Computed values

hexagonal PtZn3 in P-6m2, no. 187 by optB88-vdW => electronic density of states near the Fermi level (within about 0.2 eV) 0.375 states/eV per atom, avg. Fermi velocity vF 7.649 10⁵ m/s, G_VRH 29.10 GPa, aggregate Young's modulus Y (VRH) 79.73 GPa, elastic tensor component C11 131.7 GPa, elastic tensor component C12 79.56 GPa
Nb3Rh in Pm-3n by vdW-DF-cx => computed Eg 0.00 eV [experimental value: band gap 0 eV (a metal, no gap)]
cubic Cs4KRb3Te4 in P-43m, no. 215 by r²SCAN (remark: doubtful) => harmonic average of the effective mass of holes over crystal directions 2.252 m0
orthorhombic Sc5In3N8 in Pmmm, no. 47 by PBEsol => lowest optical-branch frequency at the BZ center (negative for an imaginary mode) 103.0 cm-1
TaW3 in Immm by HISS => computed Eg 0.00 eV
BeAl2Te3Se in P1, -1.5% uniaxial strain along [100] by r²SCAN => longest Te bond length in the first coordination shell 2.645 Å, mean ε_trans 0.499 %
β1-Cu3Al in Fm-3m by PET-OMat-S (machine-learned potential) (remark: without LO-TO splitting) => highest Γ-point phonon frequency 285 cm-1
monoclinic zinc metavanadate in C2, no. 5, -0.75% (100) biaxial strain by HSE06 => computed Eg 4.11 eV [experimental value: unstrained ZnV2O6 (C2/m): band gap 2.09 eV (powder, diffuse reflectance)]
hexagonal silver monofluoride in P6_3/mmc, no. 194, -1.2% (0001) biaxial strain by PBEsol => mean atomic volume 13.4 Å³/atom [experimental value: unstrained AgF (Fm-3m): volume 14.89 Å³/atom (diffraction)]
Mg3WP3 in Cmcm by PBEsol => formation energy per atom -0.15 eV per atom
beta-vanadia by r2SCAN+D3(BJ)-ATM => mean atomic volume 11.3 Å³/atom [experimental value: V2O5 (Pmmn): volume 12.91 Å³/atom (diffraction)]
monoclinic Be2Si2P3As in C2, no. 5 by WC (remark: doubtful: it includes the strain energy of another functional's geometry) => formation energy per atom -0.35 eV per atom
orthorhombic HfTi2PtAu2Al3 in Amm2, no. 38 by optB88-vdW => formation energy per atom -0.70 eV per atom
orthorhombic YPd in Cmcm, no. 63 by MACE-MPA-0 (machine-learned potential) => mean atomic volume 22.9 Å³/atom
orthorhombic MgZnSSe in Pmm2, no. 25, +2% biaxial strain parallel to (001), zero out-of-plane strain by r²SCAN => strain-induced change in total energy 7.214 meV per atom, average in-plane stress (σxx + σyy)/2 (tensile > 0) 2.536 GPa
tetragonal IrRu in I4_1/amd, no. 141 by PBEsol => mean atomic volume 13.7 Å³/atom
monoclinic V4Se3S5 in Cm, no. 8 by PBEsol+DMFT => largest persistent d-electron local moment in the paramagnet 0.585 μ_B, largest instantaneous d-shell magnetic moment 1.885 μ_B, ratio of the quasiparticle effective mass to the band mass 1.511
cubic SrAg5 in F-43m, no. 216, at 1.5 GPa by r²SCAN => lowest optical-branch frequency at the BZ center (negative for an imaginary mode) 53.17 cm-1
tetragonal HfZrSi2O8 in I-4, no. 82, -2.4% (001) biaxial strain by HSE06 => computed Eg 6.26 eV
rhombohedral BaS2O6 in R3, no. 146 by r2SCAN+D3(BJ) => CBM effective mass 0.86 m0
hexagonal YLiO2 in P6_3/mmc, no. 194 by HSE06 => computed Eg 4.86 eV
BeZnSeTe in P3m1, at 0.5 GPa by PBEsol => mean atomic volume 22.1 Å³/atom
AuCu in P213 by HSE12 => electronic density of states near the Fermi level (within about 0.2 eV) 0.234 states/eV per atom
Cu2CrS4 in P-42m, -2% biaxial strain in the (001) plane by rVV10 => computed lowest direct bandgap 0.331 eV